{"formula": "As2CdSr2(100) slab", "sg": "Cmc21", "case": "t_film = 8.8 Å", "xc": "r²SCAN", "electron affinity χ [eV]": 3.1}
{"formula": "Sb4Ta5", "sg": "I4/m", "case": "neutral missing Ta atom (13-fold site), supercell size: 27 atoms, chemical potential limit: Sb-rich", "xc": "PBEsol", "energy of formation [eV]": 1.6}
{"formula": "S3Sn2Tl2", "sg": "C2/c", "case": "Ge-on-Sn substitution, substitution level 1/8", "xc": "HSE06", "computed largest E_g near the Fermi energy [eV]": 1.308, "computed energy separation between the highest filled and lowest empty states [eV]": 1.308}
{"formula": "SSb4Te5", "sg": "Pm", "xc": "r2SCAN+D3(BJ)", "cell length a [angstrom]": 7.315, "lattice parameter b [angstrom]": 4.225, "lattice constant c [angstrom]": 10.54}
{"formula": "GaNbZr(100) slab", "sg": "P4/nmm", "case": "t_film = 5.7 Å", "xc": "r2SCAN+D3(BJ)-ATM", "electron work function [eV]": 3.6}
{"formula": "GeMnTe3", "sg": "R-3", "case": "atomically thin sheet, 1-layer-thick film", "xc": "LDA", "remark": "doubtful: it includes the strain energy of another functional's geometry", "E_form [eV per atom]": 0.0}
{"formula": "Br3CsK2", "sg": "P-3m1", "xc": "PBEsol", "electron band mass [m₀]": 0.37}
{"formula": "CdInPSe", "sg": "R3m", "case": "(11-20) surface, 10.5 Å film", "xc": "HSE06", "computed bandgap [eV]": 1.9}
{"formula": "EuZn2SiGe", "sg": "Cmcm", "xc": "PBEsol+D3(BJ)+U", "near-Fermi-level density of states (DOS, window half-width ≈ 0.4 eV) [states/eV per atom]": 0.292, "spin polarization ratio near the Fermi energy [%]": 11.87, "maximum site-projected spin moment [μ_B]": 6.720}
{"formula": "cubic potassium germanium fluoride", "experiment": "K2GeF6 (P-3m1): formation enthalpy -2603 kJ/mol, or -2.998 eV per atom (at 298 K, by solution calorimetry)", "xc": "r²SCAN", "E_form [eV per atom]": -3.0}
{"formula": "Ta2Ti2Zn(100) slab", "sg": "Fmmm", "case": "t_film = 3.5 Å", "xc": "HSE06", "computed bandgap [eV]": 0.0}
{"formula": "Br6CuPd", "sg": "C2/m", "xc": "r2SCAN+D3(BJ)", "computed bandgap [eV]": 0.2}
{"formula": "Pb7S5SeTe", "sg": "Imm2", "case": "neutral antisite Te on the Pb sublattice (site 7 of 7), 28-atom simulation cell", "xc": "SCAN+rVV10", "total magnetic moment per cell [μ_B]": 0.000, "maximum site-projected spin moment [μ_B]": 0.000}
{"formula": "paraguanajuatite (dibismuth triselenide)", "case": "Sb-on-Se substitution (3-fold site), substitution level 1/21", "xc": "SevenNet-0 (machine-learned potential)", "remark": "doubtful: it includes the strain energy of another functional's geometry", "substitution energy [eV]": 1.0}
{"formula": "Ga3AlSb4", "sg": "P-4m2", "case": "neutral F interstitial, 32-atom cell, from the pure elements", "xc": "r²SCAN", "energy of formation [eV]": -2.4}
{"formula": "As3GaIn4Sb2", "sg": "R3m", "case": "P-on-As substitution (site 3 of 3), substitution level 1/12", "xc": "optPBE-vdW", "computed energy separation between the highest filled and lowest empty states [eV]": 0.000}